Computed values

Compound	Symmetry	System	Theory	Remark	Result	experimental value
KC	Immm	(100) surface, 7.0 Å film	PBE+D3	-	computed direct band gap 3.108 eV	-
Al3InB2N6	P1	-	PBEsol	-	mean B–neighbor distance (4 nearest neighbors) 1.611 angstrom	-
Li4NH	I41/a	(110) surface, 8.5 Å film	PBE+D2	-	ionization energy 3.5 eV	-
moncheite (PtTe2)	-	-	r2SCAN+D3(BJ)	-	lattice parameter a 4.037 angstrom; unit-cell edge length c 5.279 angstrom	a = 4.026, c = 5.223 Å (trigonal 1T, single crystal, single-crystal X-ray diffraction)
LaRuSi	P4/nmm	Ni substituting for Ru, 1 in 8	PET-OMat-S (machine-learned potential)	-	substitution energy 0.5 eV	-
LaMn2Si2	I4/mmm	(101) surface, 7.4 Å film	BLYP	-	DOS within ~0.2 eV of E_F 0.898 states/eV per atom; degree of spin polarisation around E_F -7.84 %; maximum local spin moment 2.522 μB	-
GeAsSe	Pnna	-	HSE06+D3(BJ)	-	computed direct band gap 2.095 eV	-
(001)-oriented GaAl2 surface	I4/mmm	5.9 Å thick layer	PBE+D2	-	electron work function 4.3 eV	-
ZrTi3O8	Pm	Nb substitutional on Ti (site 3 of 3), 1 out of 6	PBE	doubtful: it includes the strain energy of another functional's geometry	substitution energy 1.7 eV	-
TiGaCl6	-	neutral Ti vacancy in a sheet, 32-atom cell, from the pure elements	r²SCAN	-	defect formation energy 4.5 eV	-
C	Fd-3m	(110) surface, 18.9 Å film, hydrogen-capped	PBE+D3	-	E_vac − E_CBM 1.0 eV	-
SbVN2Cl2	R3m	-	PBE+D3(BJ)	-	magnetic moment per atom 0.1 μB/atom	-